[DFT-PBEsol] PrCoGe3 in I4mm, No. 107, (100) facet, film 4.2 angstroms in thickness (remark: doubtful): average nearest-neighbour interatomic distance = 2.474 Å, slab thickness between the outermost nuclei = 2.886 Å, minimum interatomic distance = 2.322 Å
[optB88-vdW] CdHg3Se4 in I-42m, No. 121, Zn_Cd, 1-in-4 replacement: theoretical energy separation between the highest filled and lowest empty states = 0.000 eV
[HISS] Sr2SnO4 in P42/ncm, V substituting for Sn, 1 in 4 (remark: doubtful): theoretical largest energy gap near the Fermi level = 4.333 eV [lab value: undoped Sr2SnO4 (Cmce): optical gap = 4.6 eV (roughly, at an unstated temperature, by optical absorption)]
[hybrid DFT (HSE06)] Rb2PuCl6 in P-3m1, No. 164, Bi_Pu, doped with 25% bismuth: theoretical largest energy gap near the Fermi level = 2.638 eV, net spin magnetic moment per cell = 11 μB, largest atomic spin magnetic moment = 4.231 μB